{"formula": "tetrarooseveltite (AsBiO4)", "xc": "HSE06 hybrid DFT", "theoretical band gap [eV]": 4.2}
{"formula": "rock salt PbSe", "sg": "#225", "case": "(001)-oriented surface, 9.2 Å thick", "xc": "SCAN", "theoretical band gap [eV]": 0.9, "expt.": "bulk PbSe (Fm-3m): band gap = 0.28 eV (300 K)"}
{"formula": "CrB-type BV", "case": "(001)-oriented surface, 7.4 Å thick", "xc": "DFT (PBE)", "theoretical band gap [eV]": 0.0, "expt.": "bulk BV (Cmcm): band gap = 0 eV (metallic, no gap)"}
{"formula": "rhombohedral AsSbSe2Te", "sg": "#160", "xc": "HSE06@PBE", "remark": "doubtful", "theoretical band gap [eV]": 0.5}
{"formula": "anti-Ruddlesden-Popper Ca4OP2", "case": "(100)-oriented surface, 9.0 Å thick", "xc": "r2SCAN meta-GGA", "theoretical band gap [eV]": 1.1}
{"formula": "monoclinic S4SnZr", "sg": "#10", "case": "two-dimensional structure, N = 2 layers", "xc": "rev-vdW-DF2", "theoretical band gap [eV]": 0.2}
{"formula": "AgAlCl4", "sg": "C2/m", "xc": "HSE06@PBE", "theoretical band gap [eV]": 4.5}
{"formula": "monoclinic Bi2Sb4Te9", "sg": "#12", "case": "two-dimensional structure, 1 ML", "xc": "DFT-LDA", "theoretical band gap [eV]": 0.8}
{"formula": "fcc Pd", "case": "(001)-oriented surface, 21.3 Å thick", "xc": "DFT (PBEsol)", "theoretical band gap [eV]": 0.0, "expt.": "bulk Pd (Fm-3m): band gap = 0 eV (a metal, no gap)"}
{"formula": "B20 NiSi", "xc": "DFT (PBEsol)", "theoretical band gap [eV]": 0.0, "expt.": "NiSi (Pnma): band gap = 0 eV (metallic, no gap)"}
{"formula": "trigonal BaO9Sn3Sr2", "sg": "#164", "xc": "DFT (PBEsol)", "theoretical band gap [eV]": 0.7}
{"formula": "anatase O2Ti", "sg": "#141", "xc": "HSE06 hybrid DFT", "theoretical band gap [eV]": 3.6, "expt.": "band gap = 3.2 eV (anatase)"}
{"formula": "tetragonal Ba2BiNbO6", "sg": "#87", "xc": "LDA (VWN)", "theoretical band gap [eV]": 2.2, "expt.": "Ba2BiNbO6 (double perovskite, R-3): band gap = 2.8 eV (film, 300 K, UV-vis-NIR absorption)"}
{"formula": "hexagonal AsBrCaCd", "sg": "#187", "case": "(11-20)-oriented surface, 4.8 Å thick", "xc": "HSE06 hybrid DFT", "theoretical band gap [eV]": 2.7}
{"formula": "B2 AlRu", "case": "(110)-oriented surface, 6.3 Å thick", "xc": "DFT (PBE)", "theoretical band gap [eV]": 0.0, "expt.": "bulk AlRu (Pm-3m): band gap = 0 eV (metallic, no gap)"}
{"formula": "CuAlH4", "sg": "Cmmm", "case": "(100) surface, 11.8 Å film", "xc": "PBE+D3(BJ)", "theoretical band gap [eV]": 0.0}
{"formula": "trigonal Li5NaP2", "sg": "#156", "case": "(11-20)-oriented surface, 10.8 Å thick", "xc": "DFT-LDA", "theoretical band gap [eV]": 1.1}
{"formula": "AlCu", "case": "thin film exposing the (110) face, ca. 10 Å thick, outermost aluminum exchanged for bismuth", "xc": "DFT (PBEsol)", "theoretical band gap [eV]": 0.0}
{"formula": "rhombohedral BeSTeZn", "sg": "#160", "xc": "DFT (PBE)", "theoretical band gap [eV]": 0.9}
{"formula": "matlockite-type BaClF", "xc": "HSE06@PBE", "theoretical band gap [eV]": 6.9}
{"formula": "monoclinic F2N2RbRe", "sg": "#15", "xc": "revTPSS", "theoretical band gap [eV]": 1.2}
{"formula": "orthorhombic GeSc2SeTe3", "sg": "#44", "case": "(010)-oriented surface, 5.7 Å thick", "xc": "HSEsol", "theoretical band gap [eV]": 0.9}
{"formula": "monoclinic GeO4Si", "sg": "#4", "xc": "PBE+D3(BJ)", "theoretical band gap [eV]": 4.0}
{"formula": "monoclinic HfO4Ti", "sg": "#11", "xc": "HSEsol", "theoretical band gap [eV]": 4.8, "expt.": "HfO4Ti (orthorhombic, Pbcn): optical gap = 3.42 eV (nanostructure, nanocrystalline sputtered film, allowed indirect transition, optical transmission)"}